{"formula": "Mn6Cu2In", "sg": "#71", "xc": "r²SCAN", "remark": "not the ground state; doubtful", "density of states within about 0.2 eV of the Fermi level [states/eV per atom]": 0.721}
{"formula": "CdHg2SSe2", "sg": "Imm2", "xc": "TASK", "hole mass (harmonic mean over directions) [m_e]": 0.181}
{"formula": "NbNiPd", "sg": "Pmmn", "xc": "HSE06", "remark": "doubtful: it includes the strain energy of another functional's geometry", "formation energy [eV per atom]": -0.33}
{"formula": "Y2Ge2Te7", "sg": "#12", "xc": "PBEsol", "formation energy [eV per atom]": -0.44}
{"formula": "PbBi2Te2Se2", "sg": "#10", "case": "uniaxially strained by +3% along [100], zero transverse strain", "xc": "HSE06", "theoretical smallest direct gap [eV]": 0.904}
{"formula": "Ba2ZnO3", "sg": "#71", "case": "under uniaxial strain of +1% in the [100] direction", "xc": "PET-OMat-S (machine-learned potential)", "volume [Å³ per atom]": 18.4, "measured": "unstrained Ba2ZnO3 (C2/c): volume = 17.36 Å³/atom (diffraction)"}
{"formula": "CoPdSi", "sg": "#194", "xc": "WC", "density of states within about 0.2 eV of the Fermi level [states/eV per atom]": 0.608}
{"formula": "VCu3", "sg": "#194", "xc": "HSE06", "net magnetic moment [μB per atom]": 0.00}
{"formula": "CaScSb2", "sg": "I4/mmm", "case": "+3.6% biaxial strain in the (001) plane", "xc": "HSE06", "theoretical band gap [eV]": 0.00}
{"formula": "Ga2Te5", "sg": "#87", "case": "under uniaxial strain of +2% in the [100] direction", "xc": "r²SCAN", "volume [Å³ per atom]": 33.4}
{"formula": "Cr2VNb2N5", "sg": "#2", "case": "P-1 configuration", "xc": "HSE06", "theoretical band gap [eV]": 0.00}
{"formula": "LuScSi", "sg": "#139", "xc": "CHGNet 0.3.0 (machine-learned potential)", "volume [Å³ per atom]": 22.0}
{"formula": "YSc2Pd3", "sg": "#123", "xc": "r²SCAN", "theoretical band gap [eV]": 0.00}
{"formula": "FeAu", "sg": "#221", "xc": "r2SCAN+SOC", "remark": "not the ground state", "density of states within about 0.2 eV of the Fermi level [states/eV per atom]": 0.865, "largest spin moment on one atom [μB]": 3.196, "largest orbital moment on one atom, in size [μB]": 0.055, "energy relative to the P4/mmm structure [meV/atom]": 95.09, "measured": "FeAu (P4/mmm): ordered moment = 2.5 μB (film, for Fe)"}
{"formula": "lakargiite (CaZrO3)", "case": "uniaxially strained by +1.6% along [010], zero transverse strain", "xc": "CAM-B3LYP", "theoretical smallest direct gap [eV]": 8.862, "median energy of the optical transitions [eV]": 13.52}
{"formula": "PuNi3", "sg": "#221", "xc": "AM05", "remark": "doubtful", "formation energy [eV per atom]": -0.15}
{"formula": "TiAg2Al", "sg": "#225", "xc": "SOGGA", "density of states within about 0.2 eV of the Fermi level [states/eV per atom]": 0.558, "mean Fermi velocity [10⁵ m/s]": 4.071, "shear modulus (Hill average) [GPa]": 35.17, "Young's modulus (Hill average) [GPa]": 96.99, "elastic constant C11 [GPa]": 142.5, "elastic constant C12 [GPa]": 129.0}
{"formula": "Ti6ZnGa", "sg": "#200", "xc": "PET-OMat-S (machine-learned potential)", "lowest optical phonon at the zone centre (negative if imaginary) [cm⁻¹]": 139.6}
{"formula": "γ-TiCu", "sg": "#129", "case": "+2.25% shear, axes [001] and [100]", "xc": "MACE-MPA-0 (machine-learned potential)", "energy relative to the unstrained cell [meV/atom]": 1.931, "shear stress [GPa]": 1.908}
{"formula": "MgZr3As", "sg": "Pm-3m", "xc": "MS1", "formation energy [eV per atom]": -0.10}
{"formula": "LaNiPtSn2", "sg": "#129", "xc": "TM", "density of states within about 0.2 eV of the Fermi level [states/eV per atom]": 0.569}
{"formula": "Ca2PtCuAl4", "sg": "#38", "xc": "PBEsol", "formation energy [eV per atom]": -0.60}
{"formula": "IrTl2PO8", "sg": "#65", "xc": "SCAN+rVV10", "net magnetic moment [μB per atom]": 0.11}
{"formula": "Pd2AuNiSn4", "sg": "#164", "xc": "PBEsol", "remark": "without LO-TO splitting", "highest zone-center phonon frequency [cm⁻¹]": 240}
{"formula": "CuO", "sg": "C2/m", "xc": "r²SCAN", "formation energy [eV per atom]": -0.64, "measured": "CuO (tenorite, C2/c): formation enthalpy = -157.3 kJ/mol, or -0.8152 eV/atom (298 K)"}
{"formula": "LaPd4Ag", "sg": "F-43m", "xc": "PBEsol+DMFT", "largest lasting moment of a d shell in the paramagnet [μB]": 0.046, "largest instantaneous moment of a d shell [μB]": 0.697, "mass enhancement of the quasiparticles": 1.051}
{"formula": "In3GaTe4", "sg": "#47", "case": "under uniaxial strain of -1.6% in the [010] direction", "xc": "r²SCAN", "density of states within about 0.2 eV of the Fermi level [states/eV per atom]": 0.416, "energy relative to the unstrained cell [meV/atom]": 1.701, "uniaxial stress, positive in tension [GPa]": -1.285}
{"formula": "Mg2TlSbN4", "sg": "#31", "xc": "r²SCAN", "mean electron effective mass [electron masses]": 0.14}
{"formula": "trirutile Ta2VO6", "xc": "PBEsol", "remark": "not the ground state", "volume [Å³ per atom]": 11.3, "measured": "volume = 11.05 Å³/atom (diffraction)"}
{"formula": "Zn6STe5", "sg": "#156", "case": "(10-10) plane strained biaxially by -3%", "xc": "r²SCAN", "energy relative to the unstrained cell [meV/atom]": 16.16, "mean in-plane stress, positive in tension [GPa]": -3.143}
{"formula": "GeSnSSe3", "sg": "#8", "xc": "HSE06", "theoretical smallest direct gap [eV]": 1.139}
{"formula": "FeSn2", "sg": "#70", "case": "ferromagnetic", "xc": "PBEsol", "net magnetic moment [μB per atom]": 0.52}